DFT results

[MACE-MPA-0 (machine-learned potential)] Fe (iron) [Fm-3m, No. 225]: polycrystalline longitudinal sound velocity = 4.271 km s⁻¹, polycrystalline shear wave velocity = 2.897 km s⁻¹, θD from elastic constants = 432.5 K; vs measured: Fe (Im-3m): longitudinal speed of sound = 5950 m/s, or 5.95 km/s (298 K, electrolytic iron), transverse speed of sound = 3220 m/s; Fe (phase not stated): Debye temperature = 453 K (32 to 95 K, calorimetric, heat capacity Debye fit)
[PBEsol] Ag2BeGeS4 [I-42m, No. 121]: elastic constant C33 = 123.6 GPa, elastic constant C44 = 34.40 GPa, Poisson's ratio (Voigt–Reuss–Hill average) = 0.340, polycrystalline longitudinal sound velocity = 4.883 km s⁻¹, polycrystalline shear wave velocity = 2.407 km s⁻¹, θD from elastic constants = 300.5 K
[OFR2] USi3 (uranium trisilicide) [Pm-3m, No. 221], (001) biaxial strain, ε = +1%: cell volume per atom = 16.1 A^3/atom; vs measured: unstrained USi3 (Pm-3m): volume = 16.44 Å³/atom (diffraction)
[r2SCAN+rVV10] SnCd2MgSe4 [Imm2, No. 44]: reflectivity at 589 nm = 32.09 %, refractive index at a wavelength of 589 nm = 3.382, optical constant k at λ = 589 nm = 0.847, refractive index at a wavelength of 193 nm = 1.658, optical constant k at λ = 193 nm = 1.812